First-principles data

optB86b-vdW predicts that AlGaAu in F-43m (keeping the CuGaAl lattice) has a density of states within about 0.2 eV of the Fermi energy of 0.263 states/eV per atom and an average band velocity magnitude at E_F of 11.98 10⁵ m/s.
GGA-PBE predicts that Ga2InBP4 in P3m1 (ordered P3m1 structure with 10% unlike-atom pairs) has a configurational energy relative to the ordered P3m1 structure containing 20% unlike pairs of -0.972 meV/atom.
PBE+D3(BJ) gives CdZnCl4 in C2/m (+2.4% biaxial strain in the (100) plane, other dimensions held) a ⟨d_NN⟩ of 2.531 Å, a shortest Cd–X distance (X in the first shell) of 2.655 Å and a distance from Cd to its farthest first-shell neighbor of 2.669 Å.
GGA-PBEsol gives Si3Sb4 in P63/m (uniaxial strain ε = +1.5% along [1-100]) (remark: doubtful) a density of states within about 0.4 eV of the Fermi energy of 0.295 states/eV per atom.
GGA-PBE gives ordered In0.6Ga0.4P0.2Sb0.8 in R3m a mass density of 5.231 g/cm³, a ⟨d_NN⟩ of 2.672 Å, a length of lattice vector a of 4.477 Å, a c lattice constant of 54.96 Å and a mean distance between the phosphorus site and the 4 closest atoms of 2.617 Å.
r²SCAN gives rhombohedral bismuth iron oxide in R3c (biaxial ε_∥ = +2.25%, (0001) plane) a length of lattice vector a of 5.700 Å, a c lattice constant of 13.66 Å, a mass density of 8.110 g/cm³, a ⟨d_NN⟩ of 2.023 Å, a shortest Bi–X distance (X in the first shell) of 2.267 Å and a distance from Bi to its farthest first-shell neighbor of 2.566 Å. Experiment gives unstrained BiFeO3 (R3c) a density of 8.38 g/cm³ (bulk). Experiment gives unstrained BiFeO3 (R3c) a = 5.572, c = 13.835 Å (10 K, diffraction).
PBE+U gives Mn2NaK2O4 in Fddd a length of lattice vector a of 6.252 Å, a lattice parameter b of 11.71 Å and a c lattice constant of 16.22 Å.
GGA-PBEsol predicts that K2NiF4-type dipotassium manganese tetrafluoride (+1% biaxial strain parallel to (001), zero out-of-plane strain) has a net magnetic moment μ of 0.0 μB/atom.
MACE-MPA-0 (machine-learned potential) gives MnSe (manganese monoselenide) in P63/mmc (biaxial ε_∥ = +3.6%, (11-20) plane) (remark: not the ground state) a strain energy of 15.21 meV/atom and an average in-plane normal stress (+ tensile, − compressive) of 3.305 GPa.
GGA-PBE gives AlCu in P-6m2 a length of lattice vector a of 2.795 Å, a c lattice constant of 4.068 Å, a mass density of 5.463 g/cm³, a ⟨d_NN⟩ of 2.596 Å, a shortest Al–X distance (X in the first shell) of 2.596 Å and a distance from Al to its farthest first-shell neighbor of 2.795 Å. Measurements on AlCu (η, C2/m) find a density of 5.31 g/cm³.
GGA-PBEsol predicts that willemite-II Si3N4 in I-43d has a calculated band gap E_g of 4.0 eV. Experiment gives Si3N4 (amorphous) a band gap of 5.0 eV (stoichiometric).
GGA-PBEsol gives PtCo in Pm-3m (remark: without LO-TO splitting) a highest-frequency Γ mode without LO–TO splitting of 208 1/cm.